Q: What does MACE-MPA-0 (machine-learned potential) give for Hf4CNS2 (space group P312)?
A: The incompressibility is 171 GPa.

Experimentally, Ge (Fd-3m) has a bulk modulus of 77 GPa (diamond cubic).
Q: What does GFN1-xTB (tight binding) give for diamond-cubic Ge?
A: The incompressibility is 70 GPa.

Task: estimate the MACE-MPA-0+D3(BJ) (machine-learned potential) result for the scandium gallium nitride Sc<sub>5</sub>GaN<sub>6</sub> (space group P-6m2, no. 187).
Answer: incompressibility 164 GPa

Task: estimate the PET-OMAD-S (machine-learned potential) result for Al<sub>8</sub>PAs<sub>7</sub> (space group Pm, no. 6).
Answer: incompressibility 69 GPa

Task: estimate the SevenNet-l3i5 (machine-learned potential) result for SiGeAs<sub>2</sub>O (space group P2<sub>1</sub>, no. 4) (remark: doubtful: it relaxed to a cell whose proportions differ from the given one's by over 8%).
Answer: incompressibility 19 GPa

When C (P63/mmc) is measured, the bulk modulus is 35.8 GPa (graphite).
Task: estimate the GFN1-xTB (tight binding) result for graphite (C) (space group P6<sub>3</sub>/mmc, no. 194).
Answer: incompressibility 181 GPa

Q: What does DFT (PBE) give for the cesium lead tin chloride Cs<sub>2</sub>PbSnCl<sub>6</sub> (space group P4/mmm, no. 123)?
A: The incompressibility is 23 GPa.

Q: What does PET-OMAD-S (machine-learned potential) give for Li6SiMoO8 (space group Pm)?
A: The incompressibility is 63 GPa.

Q: What does DFT (PBEsol) give for WSiO<sub>4</sub> (space group I-4m2, no. 119)?
A: The incompressibility is 226 GPa.

Q: What does PET-OMat-S (machine-learned potential) give for Fe<sub>2</sub>PtPd<sub>3</sub>Ni<sub>2</sub> intermetallic (space group Amm2, no. 38)?
A: The incompressibility is 151 GPa.

Task: estimate the PET-OMAD-S (machine-learned potential) result for the titanium platinum silicide Ti<sub>3</sub>PtSi<sub>4</sub> (space group Pm, no. 6).
Answer: incompressibility 150 GPa

Task: estimate the PET-MAD-S 1.6 (machine-learned potential) result for the cadmium zinc silicide CdZnSi (space group P-6m2, no. 187).
Answer: incompressibility 61 GPa

Q: What does MACE-MPA-0 (machine-learned potential) give for Cd4MnTe5 (space group Imm2)?
A: The incompressibility is 35 GPa.

Task: estimate the rigid-ion Morse (force field) result for TiSiO<sub>4</sub> (space group Cmmm, no. 65).
Answer: incompressibility 268 GPa

Task: estimate the PET-MAD-S 1.6 (machine-learned potential) result for the cesium cadmium mercury chloride Cs<sub>2</sub>CdHgCl<sub>6</sub> (space group Fm-3m, no. 225).
Answer: incompressibility 33 GPa

Q: What does MACE-MPA-0 (machine-learned potential) give for Pt<sub>2</sub>PdRuGe<sub>2</sub>Si<sub>2</sub> (space group Pm, no. 6)?
A: The incompressibility is 167 GPa.

Task: estimate the DFT-LDA result for the indium gallium antimonide In<sub>2</sub>GaSb<sub>3</sub> (space group I-4m2, no. 119).
Answer: incompressibility 49 GPa

Task: estimate the revPBE result for CsCl-type TiRu.
Answer: incompressibility 208 GPa

Task: estimate the MACE-MPA-0 (machine-learned potential) result for V<sub>2</sub>Mo<sub>2</sub>Ge<sub>3</sub>Si<sub>5</sub> (space group Amm2, no. 38).
Answer: incompressibility 193 GPa

In the lab, Rh (Fm-3m) shows a bulk modulus of 270.4 GPa (measurement temperature between 1 and 300 K).
Q: What does LAK give for fcc Rh?
A: The incompressibility is 224 GPa.

Task: estimate the CHGNet 0.3.0 (machine-learned potential) result for IrAl intermetallic (space group Pm-3m, no. 221) (on the lattice of NiAl).
Answer: incompressibility 478 GPa

Q: What does SevenNet-0 (machine-learned potential) give for Mg2Zn3O5 (space group R3m)?
A: The incompressibility is 122 GPa.

Q: What does PET-OMAD-S (machine-learned potential) give for IrCuAl4 (space group P4/mmm)?
A: The incompressibility is 118 GPa.

Q: What does PET-MAD-S 1.6 (machine-learned potential) give for In<sub>2</sub>PAs (space group P3m1, no. 156)?
A: The incompressibility is 61 GPa.

When BN (cubic, F-43m) is measured, the bulk modulus is 387 GPa.
Q: What does r2SCAN+rVV10 give for BN (space group P-6m2, no. 187)?
A: The incompressibility is 146 GPa.

Experiment gives TiN (Fm-3m) a bulk modulus of 277 GPa.
Q: What does DFT (PBE) give for osbornite (TiN)?
A: The incompressibility is 279 GPa.

Task: estimate the r2SCAN meta-GGA result for BaRh<sub>2</sub> intermetallic (space group Fd-3m, no. 227).
Answer: incompressibility 104 GPa

In the lab, Pd (Fm-3m) shows a bulk modulus of 189 GPa (isothermal).
Q: What does MEAM (force field) give for Pd (space group Fm-3m, no. 225)?
A: The incompressibility is 196 GPa.

Q: What does PBE+D3(BJ) give for Al<sub>4</sub>Se<sub>3</sub>S (space group P3m1, no. 156)?
A: The incompressibility is 31 GPa.

Q: What does MACE-MPA-0 (machine-learned potential) give for Mg3Y2Sb4 (space group P-43m)?
A: The incompressibility is 43 GPa.

Q: What does MACE-MPA-0 (machine-learned potential) give for BAlPSb (space group P3m1, no. 156)?
A: The incompressibility is 77 GPa.

In experiments on Mg (P63/mmc), the bulk modulus is 35.6 GPa (experimental value quoted from the AIP Handbook).
Q: What does DFT (PBEsol) give for hcp Mg (space group P63/mmc)?
A: The incompressibility is 38 GPa.